Calculated properties

AgGdGe (P-62m, hexagonal) was studied in optB88-vdW, where its unit-cell edge length a equals 7.229 angstrom and its unit-cell edge length c equals 4.242 angstrom. Measurements on it find a = 7.154, c = 4.237 Å (single crystal, single-crystal X-ray diffraction).
Within HSEsol, ZnBa2Si2O7 (C2/c, monoclinic) is found to have a unit-cell edge length a of 8.373 angstrom, a unit-cell edge length b of 10.634 angstrom, a unit-cell edge length c of 8.385 angstrom and a unit cell parameter beta of 111.08 °.